{"compound": "Ru3Ge", "space_group": "P4/mmm", "method": "r2SCAN", "average volume per atom [Å³ per atom]": 13.6}
{"compound": "tetradymite-type Sb2Te2Se", "method": "r²SCAN+D4", "average volume per atom [Å³ per atom]": 33.7, "expt.": "volume = 30.32 Å³/atom (302 K, diffraction)"}
{"compound": "Sn4P3", "space_group": "R-3m", "method": "PBEsol", "average volume per atom [Å³ per atom]": 22.6}
{"compound": "UPd2Ge2", "space_group": "#139", "method": "r2SCAN", "average volume per atom [Å³ per atom]": 18.5}
{"compound": "monoclinic gadolinium molybdate", "method": "r2SCAN", "average volume per atom [Å³ per atom]": 13.8, "expt.": "volume = 13.74 Å³/atom (300 K, diffraction)"}
{"compound": "Y2CoSi2", "space_group": "#12", "method": "r2SCAN", "average volume per atom [Å³ per atom]": 18.9}
{"compound": "GaAlS3", "space_group": "#9", "method": "HSE06", "average volume per atom [Å³ per atom]": 22.2}
{"compound": "C2O", "space_group": "#63", "method": "r²SCAN+D4", "average volume per atom [Å³ per atom]": 6.9}
{"compound": "Bi5Zr2O12", "space_group": "#12", "method": "r²SCAN+rVV10", "average volume per atom [Å³ per atom]": 15.1}
{"compound": "Gd3Bi2O8", "space_group": "#8", "method": "r2SCAN", "average volume per atom [Å³ per atom]": 15.6}
{"compound": "CaMnSnO4", "space_group": "#26", "method": "r²SCAN+U", "average volume per atom [Å³ per atom]": 12.0}
{"compound": "LiIn2S3Br", "space_group": "#46", "method": "r²SCAN+rVV10", "average volume per atom [Å³ per atom]": 22.9}
{"compound": "NiGa7Al24N32", "space_group": "#8", "method": "r2SCAN", "average volume per atom [Å³ per atom]": 10.6}
{"compound": "cubic MoC", "space_group": "Fm-3m", "method": "r2SCAN", "average volume per atom [Å³ per atom]": 10.4}
{"compound": "LiCeCu2P2", "space_group": "#164", "method": "r2SCAN", "average volume per atom [Å³ per atom]": 15.8}
{"compound": "Pb3TeSe2", "space_group": "#164", "method": "r²SCAN+rVV10", "average volume per atom [Å³ per atom]": 30.7}
{"compound": "Ca3Ag2Sn", "space_group": "#164", "method": "r2SCAN", "average volume per atom [Å³ per atom]": 26.0}
{"compound": "NaPt2Ga4", "space_group": "Pnma", "method": "r2SCAN", "average volume per atom [Å³ per atom]": 17.2}
{"compound": "Pd5Al3", "space_group": "#55", "method": "r2SCAN", "average volume per atom [Å³ per atom]": 14.3}
{"compound": "Ba4LaAu7F32", "space_group": "#1", "method": "r2SCAN", "average volume per atom [Å³ per atom]": 16.9}
{"compound": "Sr3Al3N5", "space_group": "#2", "method": "r²SCAN+rVV10", "average volume per atom [Å³ per atom]": 14.5}
{"compound": "CuInGeTe4", "space_group": "#82", "method": "r²SCAN+rVV10", "average volume per atom [Å³ per atom]": 31.4}
{"compound": "Y3Sb2Se", "space_group": "#71", "method": "r²SCAN+rVV10", "average volume per atom [Å³ per atom]": 27.6}
{"compound": "Er2InSe", "space_group": "#63", "method": "r²SCAN+rVV10", "average volume per atom [Å³ per atom]": 24.6}
{"compound": "Co32Ge8Si24H", "space_group": "Cm", "system": "no spin", "method": "r2SCAN", "average volume per atom [Å³ per atom]": 11.6}
{"compound": "CaInCrS4", "space_group": "#74", "method": "r2SCAN", "average volume per atom [Å³ per atom]": 22.8}
{"compound": "Mg2Te3O8", "space_group": "#15", "method": "HSE06", "average volume per atom [Å³ per atom]": 14.8}
{"compound": "ScFeGe", "space_group": "#189", "method": "r2SCAN", "average volume per atom [Å³ per atom]": 16.3}
{"compound": "Y27SiN26", "space_group": "#225", "method": "r²SCANh", "average volume per atom [Å³ per atom]": 15.0}
{"compound": "Ti3GaC2", "space_group": "#194", "method": "r2SCAN", "average volume per atom [Å³ per atom]": 12.5}
{"compound": "orthorhombic zirconium ruthenium phosphide", "method": "r²SCAN+rVV10", "average volume per atom [Å³ per atom]": 15.2}
{"compound": "RbBaPS4", "space_group": "#62", "method": "r2SCAN", "average volume per atom [Å³ per atom]": 28.6}